With LDA, we obtain for PbHgSeTe (space group P2/m) a calculated energy band gap of 0.00 eV.

With BEEF-vdW, we obtain for In6GaAs6Sb (space group R3m) a calculated energy band gap of 0.00 eV.

Calculations on Ti5Ir (space group C2/m) with HISS yield a calculated energy band gap of 0.00 eV.

With GLLB-SC, we obtain for KCN5O2 (space group Cc) (-1.5% biaxial strain in the (001) plane, other dimensions held) a calculated energy band gap of 4.65 eV.

With HSE06, we obtain for Zn2AlPN4 (space group I-4) a calculated energy band gap of 4.42 eV.

With AM05, we obtain for Mg3Pb4S3Se4 (space group R3m) a calculated energy band gap of 0.40 eV.

Calculations on FeCo2Pb (space group Fm-3m) (on the lattice of FeCo2Ga) with r2SCAN yield a calculated energy band gap of 0.00 eV.

Calculations on ordered Zr0.5Ti0.5Se2 (space group P2/m) (-3% biaxial strain in the (001) plane) with HSE06+D3(BJ) yield a calculated energy band gap of 0.00 eV.

With HSE06+D3, we obtain for C6H10N2O4 (space group Ibam) (at 8 GPa) a calculated energy band gap of 2.20 eV.

Calculations on ordered SnS0.2Te0.8 (space group Imm2) with r2SCAN yield a calculated energy band gap of 0.26 eV.

With GW (G0W0@r2SCAN), we obtain for alpha-CsPbBr3 a calculated energy band gap of 2.87 eV.

Calculations on NbSnPtTe6 (space group R3) (+2% biaxial strain in the (0001) plane) with r2SCAN+SOC yield a calculated energy band gap of 0.00 eV.

Calculations on ordered Ga0.25Sc0.75N (space group Imm2) with HSE12s yield a calculated energy band gap of 2.50 eV.

Calculations on ordered Ga0.2Al0.8As0.4Sb0.6 (space group I-4m2) (-0.5% biaxial strain in the (001) plane) with DD-PBE0 yield a calculated energy band gap of 1.34 eV.

Experiment gives unstrained NbO (Pm-3m) a band gap of 0 eV (a metal, no gap). Calculations on NbO (space group Pm-3m) (+1.5% uniaxial strain along [111]) with MN12-SX yield a calculated energy band gap of 0.00 eV.

With HSE06, we obtain for SrZrN2 (space group I-42d) a calculated energy band gap of 3.24 eV.